When unstrained Cu2ZnSnS4 (I-42m) is measured, a = 5.434, c = 10.856 Å (single crystal, single-crystal diffraction). When unstrained Cu2ZnSnS4 (kesterite, I-42m) is measured, the density is 4.567 g/cm³ (powder, X-ray density, X-ray diffraction). With PBEsol, we obtain for Cu2ZnSnS4 (space group I-42m) (+1.5% biaxial strain in the (110) plane) a unit-cell parameter a of 5.383 Å, a unit-cell edge length c of 10.93 Å, a crystallographic density Dx of 4.611 g/cc, a mean nearest-neighbor separation of 2.314 Å, a shortest Zn nearest-neighbour distance of 2.343 Å and a longest Zn–X distance (X = first-shell neighbor) of 2.357 Å.